We ran PBEsol on Li9NO3 (Pm-3m) (remark: without LO-TO splitting) and found that its maximum zone-center phonon frequency (no LO-TO splitting) is 804 cm-1.
When carbon disulfide (Cmce) (at p = 4 GPa) is calculated with rVV10 (remark: without LO-TO splitting), the maximum zone-center phonon frequency (no LO-TO splitting) is 1516 cm-1. When CS2 (Cmce) at ambient pressure is measured, the highest zone-centre phonon is 1530 cm⁻¹ (ATR infrared).
We ran MACE-MPA-0 (machine-learned potential) on CoCuPd (Imm2) (remark: without LO-TO splitting) and found that its maximum zone-center phonon frequency (no LO-TO splitting) is 191 cm-1.
We ran PBEsol on AsBiPbSe5 (P-1) (remark: without LO-TO splitting) and found that its maximum zone-center phonon frequency (no LO-TO splitting) is 279 cm-1.
When Hf3SeTe2 (R32) is calculated with optPBE-vdW (remark: without LO-TO splitting), the maximum zone-center phonon frequency (no LO-TO splitting) is 190 cm-1.
When AgAl5MoNb (Pmm2) is calculated with PET-OMAD-S (machine-learned potential) (remark: without LO-TO splitting), the maximum zone-center phonon frequency (no LO-TO splitting) is 365 cm-1.
We ran MACE-MPA-0+D3(BJ) (machine-learned potential) on AgAlGa4Se8 (P-42m) (remark: without LO-TO splitting) and found that its maximum zone-center phonon frequency (no LO-TO splitting) is 349 cm-1.
We ran PET-OMat-S (machine-learned potential) on Cu4Si (I4/m) (remark: without LO-TO splitting) and found that its maximum zone-center phonon frequency (no LO-TO splitting) is 256 cm-1.
When CeORuSb (P4/nmm) is calculated with PBEsol (remark: without LO-TO splitting), the maximum zone-center phonon frequency (no LO-TO splitting) is 343 cm-1.
We ran PBEsol on AlIr2Nb (Fm-3m) (remark: without LO-TO splitting) and found that its maximum zone-center phonon frequency (no LO-TO splitting) is 276 cm-1.
We ran r2SCAN on AlAsGa2Sb2 (C2221) (remark: without LO-TO splitting) and found that its maximum zone-center phonon frequency (no LO-TO splitting) is 348 cm-1.
We ran rVV10 on krypton (P63/mmc) (under uniaxial strain of +1% in the [1-100] direction) (remark: without LO-TO splitting) and found that its maximum zone-center phonon frequency (no LO-TO splitting) is 65 cm-1.
We ran PET-MAD-S 1.6 (machine-learned potential) on AgCuIn (P-6m2) (remark: without LO-TO splitting) and found that its maximum zone-center phonon frequency (no LO-TO splitting) is 190 cm-1.
We ran PET-OMAD-S+D3(BJ) (machine-learned potential) on C12H14Ru (P212121) (at p = 4.5 GPa) (remark: without LO-TO splitting) and found that its maximum zone-center phonon frequency (no LO-TO splitting) is 3160 cm-1.
When CrRu8 (I4/mmm) is calculated with HSE03 (remark: without LO-TO splitting), the maximum zone-center phonon frequency (no LO-TO splitting) is 241 cm-1.
We ran PET-OMat-S (machine-learned potential) on Ba6LiMg (I4/mmm) (remark: without LO-TO splitting) and found that its maximum zone-center phonon frequency (no LO-TO splitting) is 204 cm-1.
When magnesium silicide (Fm-3m) (+2.4% [111] uniaxial strain, lateral dimensions fixed) is calculated with PET-MAD-S 1.6 (machine-learned potential) (remark: without LO-TO splitting), the maximum zone-center phonon frequency (no LO-TO splitting) is 279 cm-1. Experiment gives unstrained Mg2Si (Fm-3m) a highest zone-centre phonon of 266.9 cm⁻¹ (300 K, infrared-active TO mode).
We ran PET-OMat-S (machine-learned potential) on PbZnSe2 (P4/mmm) (remark: without LO-TO splitting) and found that its maximum zone-center phonon frequency (no LO-TO splitting) is 135 cm-1.
We ran PBEsol on Ni3Y2 (Cmce) (remark: without LO-TO splitting) and found that its maximum zone-center phonon frequency (no LO-TO splitting) is 281 cm-1.
We ran PBEsol on BaCa3Mg4Sb4H4 (I4mm) (remark: without LO-TO splitting) and found that its maximum zone-center phonon frequency (no LO-TO splitting) is 919 cm-1.
When Cr13Sn3 (Pm-3m) is calculated with PET-OMat-S (machine-learned potential) (remark: without LO-TO splitting), the maximum zone-center phonon frequency (no LO-TO splitting) is 287 cm-1.
We ran PET-OMat-S (machine-learned potential) on CoMn2Sc3 (P4/mmm) (remark: without LO-TO splitting) and found that its maximum zone-center phonon frequency (no LO-TO splitting) is 245 cm-1.
We ran r2SCAN+D3(BJ) on carbon dioxide (P42/mnm) (remark: without LO-TO splitting) and found that its maximum zone-center phonon frequency (no LO-TO splitting) is 2371 cm-1. Measurements on CO2 (alpha-CO2 (cubic), Pa-3) find a highest zone-centre phonon of 2344 cm⁻¹ (film, 65 K, infrared transmission spectroscopy).
When Co3FeMn4 (P4/mmm) is calculated with PBEsol (remark: without LO-TO splitting), the maximum zone-center phonon frequency (no LO-TO splitting) is 313 cm-1.